First-principles data

[SevenNet-l3i5 (machine-learned potential)] Ti3AlO6 (titanium aluminum oxide) (No. 146): shear modulus (VRH average) = 62.22 GPa, Hill-averaged Young's modulus = 169.2 GPa, elastic stiffness constant C11 = 304.4 GPa, elastic stiffness constant C12 = 174.3 GPa, elastic stiffness constant C13 = 151.0 GPa, elastic stiffness constant C33 = 261.1 GPa
[PBEsol] Mn2PtGa (Pmmm), +1% uniaxial strain along [010]: d_max from Mn to its first coordination shell = 2.740 angstrom, mean transverse strain ε_trans = -0.345 %
[PBE] CsNaI2 (P-3m1), on the lattice of CsInI2: computed bandgap = 3.4 eV
[LDA] SnSSe, two-dimensional (2D) nanosheet, +0.75% in-plane uniaxial strain perpendicular to the shortest lattice vector: computed smallest direct gap = 0.804 eV
[PBEsol] PbCl2 (lead chloride) (No. 136): V/N = 33 Å3/atom; vs observed: PbCl2 (Pnma): volume = 25.91 Å³/atom (diffraction)
[WC+SOC] Ag-In compound AgIn (No. 187), (0001) in-plane biaxial strain of +1.5%: computed bandgap = 0.0 eV
[r2SCAN] HfSnS4 (hafnium tin sulfide) (No. 65), at a pressure of 3 GPa: density of states within about 0.2 eV of the Fermi energy = 0.029 states/eV per atom
[PBE] Ge2Sb2S2Te3 (Cm): formation energy = -0.1 eV per atom
[MACE-MPA-0 (machine-learned potential)] NbZrSnO6 (niobium zirconium tin oxide) (No. 156): formation energy = -2.5 eV per atom
[MACE-MPA-0 (machine-learned potential)] PbCdSSe (No. 160): V/N = 25 Å3/atom
[PBE] LaB6 (Pm-3m), +4.5% shear strain between [110] and [001]: computed bandgap = 0.0 eV
[r2SCAN] W3MoSi8 (tungsten molybdenum silicide) (No. 10), (010) in-plane biaxial strain of +3%: unit-cell edge length a = 4.651 angstrom, lattice parameter b = 4.497 angstrom, c lattice constant = 8.086 angstrom, mass density = 8.562 g cm⁻³, average nearest-neighbour interatomic distance = 2.606 angstrom, shortest Mo nearest-neighbour distance = 2.606 angstrom